crystal & space group & case & method & remark & result & experiment \\
\hline
AlTaZrC & No. 44 & - & LDA & doubtful: it includes the strain energy of another functional's geometry & formation energy per atom -0.7 eV per atom & - \\
NbTi2CN2(110) surface & No. 107 & film thickness 8.6 Å & GGA-PBEsol & - & E_surf 1.6 J m⁻² & - \\
Fe2HfF8 & I-42m & (110) surface, 10.4 Å film & r²SCAN & - & E_surf 0.9 J m⁻² & - \\
Ba2SrAu6 & P-31m & neutral O interstitial, 27-atom cell, from the pure elements & r2SCAN+D4 & - & formation energy -2.3 eV & - \\
AgMgSr(001) surface & No. 62 & film thickness 8.8 Å & r²SCAN & - & E_surf 0.7 J m⁻² & - \\
PdCo2Fe2Ni2 & No. 6 & - & r²SCAN & doubtful: it includes the strain energy of another functional's geometry & formation energy per atom 0.0 eV per atom & - \\
CoRuTa2Si2(11-20) surface & No. 166 & film thickness 3.9 Å & r²SCAN & - & vacuum work function 4.0 eV & - \\
Ag2SiTe3 & Cmc21 & - & HSE & - & volume 31 Å³ per atom & - \\
ordered MgAs1.75P0.25 & No. 1 & - & HSE & - & calculated band gap 1.8 eV & - \\
Ca3Au4Sn & R-3m & Pt substituting for Au (14-fold site), 1 in 16 & SCAN+rVV10 & doubtful: it includes the strain energy of another functional's geometry & ΔE_sub 0.0 eV & - \\
Ga2Au4Y3 & No. 12 & - & HSE12s & - & electronic density of states near the Fermi level (within about 0.2 eV) 0.421 states/eV per atom & - \\
ordered AlTeCl0.5Br0.5 & No. 8 & neutral Cl monovacancy (V_Cl), 36 atoms/cell & M05 & - & calculated widest band gap in the vicinity of the Fermi level 1.728 eV; calculated gap between the highest occupied and lowest unoccupied levels 1.728 eV; net magnetic moment of the simulation cell (spin only) 1 μ_B; maximum site-projected spin moment 0.213 μ_B & - \\
ordered In0.4Al0.6P & No. 160 & - & PET-OMAD-S (machine-learned potential) & without LO-TO splitting & highest phonon wavenumber at q = 0 (without LO–TO splitting) 447 cm⁻¹ & - \\
ZrSe2 & No. 187 & sheet, 1-layer-thick film & HSE03 & - & calculated band gap 1.3 eV & ZrSe2 (P-3m1): band gap 1.1 eV (film, doped, 1 layer, 300 K, ARPES) \\
NiScMg & No. 123 & neutral Ni monovacancy (V_Ni), 24 atoms/cell & LDA & - & electronic density of states near the Fermi level (within about 0.4 eV) 0.700 states/eV per atom & - \\
PdCoTiZr & - & (110) film, roughly 8 angstroms thick, using the ordered phase's crystallographic axes, outermost cobalt atoms replaced by nickel & optB88-vdW & - & calculated band gap 0.0 eV & - \\
ZrSn2F8 & No. 12 & sheet, N = 2 layers & LDA & - & calculated Eg^dir 4.215 eV & - \\
Ta2SrBa3O9 & No. 176 & neutral Ta monovacancy (V_Ta), 30-atom simulation cell, with respect to the elemental phases & MS1 & doubtful: it includes the strain energy of another functional's geometry & formation energy 16.4 eV & - \\
Co4Ru3Ge2Si2 & No. 156 & neutral antisite Ge on the Si sublattice (Ge_Si) (7-fold site), 33 atoms/cell & GGA-PBEsol & - & average outward displacement of the defect's nearest neighbors 0.033 Å; max. displacement of host atoms 0.055 Å & - \\
ScSbO4(001) surface & No. 14 & film thickness 13.2 Å & LDA & - & E_vac − E_VBM 7.1 eV & - \\
GaCr2C MAX phase & - & Na at the Cr position (Na_Cr), 1 in every 16 substituted & MACE-MPA-0 (machine-learned potential) & - & ΔE_sub 2.9 eV & - \\
AuAsTe(100) surface & No. 2 & film thickness 11.8 Å & MS-PBEl & doubtful: it includes the strain energy of another functional's geometry & E_surf 0.3 J m⁻² & - \\
B2S2O9 & No. 5 & sheet, N = 2 layers & HSE06+D3 & - & E_vac − E_VBM 11.0 eV & - \\
ThSrBr6 & No. 51 & - & HSE06+D3(BJ) & - & calculated band gap 3.8 eV & - \\
NiPd3Co2Fe6 & No. 99 & - & optB88-vdW & - & electronic density of states near the Fermi level (within about 0.4 eV) 0.889 states/eV per atom; spin polarization around the Fermi energy -56.71 %; maximum site-projected spin moment 2.861 μ_B & - \\
Ti4SnC2P & P-6m2 & (11-20) surface, 4.7 Å film & HSE & doubtful: it includes the strain energy of another functional's geometry & E_surf 2.4 J m⁻² & - \\
Sn2ZrHf2Se10 & No. 2 & Br at the Se position (Br_Se) (next to 1 Hf and 2 Sn), 1 in every 20 substituted & r2SCAN+D3(BJ) & - & ΔE_sub -0.9 eV & - \\
akimotoite (MgSiO3) & No. 148 & W at the Mg position (W_Mg), 1 in every 14 substituted & TASK & - & net magnetic moment of the simulation cell (spin only) 1.994 μ_B; maximum site-projected spin moment 1.556 μ_B & - \\
HgCd2S3(010) surface & No. 36 & film thickness 7.2 Å & vdW-DF2 & doubtful: it includes the strain energy of another functional's geometry & E_surf 0.4 J m⁻² & - \\
Al9Ni2Sr & No. 191 & Pd at the Ni position (Pd_Ni), 1 in every 12 substituted & r2SCAN+rVV10 & - & ΔE_sub 0.1 eV & - \\
GeO2(100) surface & No. 62 & film thickness 4.8 Å & TASK & - & electron affinity χ 3.3 eV & - \\
Sn2Pb3S5 & No. 12 & - & HSE & - & lattice parameter along the a axis 7.227 Å; b-axis length 4.170 Å; c lattice constant 17.22 Å; density ρ 6.585 g/cm^3; mean NN distance 2.943 Å; conventional-cell β 98.04 degrees & - \\